Calculated properties

crystal & space group & system & method & remark & highest zone-center phonon frequency [cm-1] & lab value \\
\hline
cubic calcium zirconium oxide & Pm$\bar{3}$m, cubic & external pressure of 3 GPa & GGA-PBEsol & without LO-TO splitting & 635 & - \\
barium aluminum silicide (BaAlSi) & P$\bar{6}$m2, hexagonal & -1.5% biaxial strain parallel to (0001), zero out-of-plane strain & AM05 & without LO-TO splitting & 449 & - \\
ordered Ga$_{0.5}$Al$_{0.5}$N & P3m1, trigonal & biaxially strained by -3% in the (0001) plane & GGA-PBEsol & without LO-TO splitting & 852 & - \\
InBPAs & R3m & - & LDA & without LO-TO splitting & 727 & - \\
indium sesquioxide & P$\bar{3}$m1, trigonal & - & GGA-PBEsol & without LO-TO splitting & 518 & In2O3 (cubic bixbyite, Ia-3): highest zone-centre phonon 636.2 cm⁻¹ (single crystal, 10 K, Raman spectroscopy) \\
ordered Hg$_{0.5}$Zn$_{0.5}$S & P3m1, trigonal & - & PET-MAD-S 1.6 (machine-learned potential) & without LO-TO splitting & 323 & - \\
SnTi3C2Ge2 & P3m1 & - & PET-OMAD-S (machine-learned potential) & without LO-TO splitting & 712 & - \\
AlAs$_{2}$Ga$_{2}$Sb & P3m1, trigonal & - & GGA-PBEsol & without LO-TO splitting & 331 & - \\
wurtzite zinc(II) selenide & - & - & revPBE+D3(BJ) & without LO-TO splitting & 231 & ZnSe (zincblende, F-43m): highest zone-centre phonon 207 cm⁻¹ (Raman scattering) \\
aluminum arsenide & - & biaxially strained by -1% in the (001) plane & GGA-PBEsol & without LO-TO splitting & 358 & unstrained AlAs (zinc blende, F-43m): highest zone-centre phonon 363 cm⁻¹ (Raman) \\
ordered InP$_{0.75}$As$_{0.25}$ & Amm2, orthorhombic & - & r²SCAN & without LO-TO splitting & 322 & - \\
lanthanum ruthenium aluminum oxide (La$_{3}$RuAl$_{2}$O$_{9}$) & P4/mmm, tetragonal & - & MACE-MPA-0 (machine-learned potential) & without LO-TO splitting & 756 & - \\
GaAl4P5 & Imm2 & - & MACE-MPA-0+D3(BJ) (machine-learned potential) & without LO-TO splitting & 455 & - \\
spinel zinc indate & - & - & GGA-PBE & without LO-TO splitting & 553 & - \\
TaWMoRu & F-43m & - & MACE-MPA-0 (machine-learned potential) & without LO-TO splitting & 214 & - \\
tetragonal rutile stannic oxide & - & -1.5% strain applied along the [001] axis & rigid-ion Morse (force field) & without LO-TO splitting & 861 & unstrained SnO2 (rutile, P42/mnm): highest zone-centre phonon 777 cm⁻¹ (single crystal, B2g mode) \\